DFT results

Compound; Space group; Theory; Volume [Å³/atom]; observed
Cs4Cd3PbBr12 (cesium cadmium lead bromide); Im-3m, cubic; DFT-r2SCAN; 35.9; -
TaNO; C2/m, monoclinic; SevenNet-0 (machine-learned potential); 13.8; volume = 13.51 Å³/atom (diffraction)
intermetallic MnFe2Co; Imma, orthorhombic; MEAM (force field); 11.6; -
ZrTe (zirconium monotelluride); P-6m2, hexagonal; PET-MAD-S 1.6 (machine-learned potential); 24.4; volume = 23.68 Å³/atom (diffraction)
In2PAs; I-42d, tetragonal; PET-OMAD-S (machine-learned potential); 26.8; -
B2 TiOs; Pm-3m; PET-OMAD-S (machine-learned potential); 14.3; volume = 14.47 Å³/atom (diffraction)
rhombohedral perovskite cesium germanium triiodide; -; PET-MAD-S 1.6 (machine-learned potential); 44.2; volume = 42.79 Å³/atom (293 K, diffraction)
MnCoAs (manganese cobalt arsenide); P-62m, hexagonal; DFT-PBE; 12.9; -